Simulation summary

According to r2SCAN+rVV10, a random alloy of Sb1.5Bi0.5Se3 in Pnma has an average volume per atom of 28.0 Å^3/atom.

At the r2SCAN meta-GGA level, CuCo3(PO4)4 in Pm shows an average volume per atom of 11.3 Å^3/atom.

At the r2SCAN meta-GGA level, a random alloy of ScRuMn in P63/mmc shows an average volume per atom of 16.2 Å^3/atom.

At the r2SCAN meta-GGA level, tetragonal SrZrO3 in I4/mcm shows an average volume per atom of 13.9 Å^3/atom. In the lab, SrZrO3 (Pnma) shows a volume of 13.79 Å³/atom (diffraction).

At the r2SCAN meta-GGA level, V2RhC in P63/mmc shows an average volume per atom of 11.4 Å^3/atom.

According to r2SCAN meta-GGA, a substitutionally disordered alloy of IrAl₁₋ₓYₓ (x = 0.5) in Pm-3m, cubic has an average volume per atom of 16.7 Å^3/atom.

According to r2SCAN+rVV10, ZnMg₃Se₄ in P-43m, cubic has an average volume per atom of 25.1 Å^3/atom.

According to r2SCAN meta-GGA, CdMgSi₂P₄ in I-4, tetragonal has an average volume per atom of 21.0 Å^3/atom.

According to r2SCAN+U, α-CoSO₄ has an average volume per atom of 11.2 Å^3/atom. Measurements on CoSO4 (Pnma) find a volume of 11.45 Å³/atom (diffraction).

According to r2SCAN+rVV10, a random alloy of Cd0.743Zn0.257Te in F-43m has an average volume per atom of 32.8 Å^3/atom.

At the r2SCAN+rVV10 level, Nb2VS6 in C2/m shows an average volume per atom of 19.9 Å^3/atom.

According to r2SCAN meta-GGA, Sc7Ge2Te2 in Imm2 has an average volume per atom of 22.4 Å^3/atom.

According to r2SCAN meta-GGA, a random alloy of Fe0.5Mo0.5 in Im-3m has an average volume per atom of 13.8 Å^3/atom.

According to r2SCAN+U+rVV10, Tl2MnBr2Cl2 in C2/m has an average volume per atom of 29.2 Å^3/atom.

According to r2SCAN+U, NiMg₂O₃ in C2/m, monoclinic has an average volume per atom of 9.2 Å^3/atom.

According to r2SCAN meta-GGA, a random alloy of MgTi0.625Ge0.375O3 in R-3 has an average volume per atom of 10.0 Å^3/atom.